When Mo2Rh in Cmme is calculated with rev-vdW-DF2, the computed E_gap is 0.00 eV. Experimentally, Cu3N (Pm-3m) has a volume of 13.87 Å³/atom (diffraction). We ran MACE-MPA-0 (machine-learned potential) on Cu3N in Pm-3m and found that its mean atomic volume is 13.9 A^3/atom. When K2TlBiI4Br2 in P1 is calculated with DFT-r2SCAN, the ρ is 4.283 g/cm^3, the mean nearest-neighbor separation is 3.098 Å, the lattice constant a is 8.197 Å, the cell length b is 8.427 Å, the c-axis lattice parameter is 8.752 Å and the mean K-site bond distance (CN = 6) is 3.512 Å. When zinc cadmium tin oxide (ZnCdSn2O6) in No. 146 is calculated with DFT-PBEsol, the mean atomic volume is 11.9 A^3/atom. When ordered Cd0.25Zn0.75Te in No. 6 is calculated with MACE-MPA-0 (machine-learned potential), the mean atomic volume is 31.5 A^3/atom. When Ba2Ag2AsBi in P-6m2 is calculated with DFT-HSE06, the second-order elastic constant C33 is 53.86 GPa, the second-order elastic constant C44 is 23.57 GPa, the ν_H is 0.235, the longitudinal sound speed in the polycrystalline material is 3.319 km/s, the transverse sound velocity v_t of the polycrystalline aggregate is 1.952 km/s and the θ_D^el is 205.4 K. Measurements on unstrained InS (orthorhombic, Pnnm) find a smallest direct gap of 2.58 eV (single crystal, 10 K, optical absorption). We ran RS-DDH on indium sulfide (InS) in No. 58 (-1% isotropic strain within the (100) plane) and found that its computed smallest direct gap is 2.583 eV. When Ti4MoPd3 in P4/mmm is calculated with r2SCAN-L, the formation enthalpy is -0.39 eV/atom. When In3Al2N2As3 in No. 160 is calculated with DFT-PBEsol, the lowest ω_opt(Γ) (< 0 if imaginary) is 30.02 cm^-1. We ran DFT (LDA) on Al3GaN2As2 in No. 35 and found that its average DOS within approximately ±0.4 eV of the Fermi level is 0.169 states/eV per atom. We ran r2SCAN+rVV10 on GaSnIO6 in P312 and found that its electron effective mass is 0.41 m0. When B20 RuGe in No. 198 (+2% [111] uniaxial strain) is calculated with BEEF-vdW, the mean atomic volume is 14.9 A^3/atom.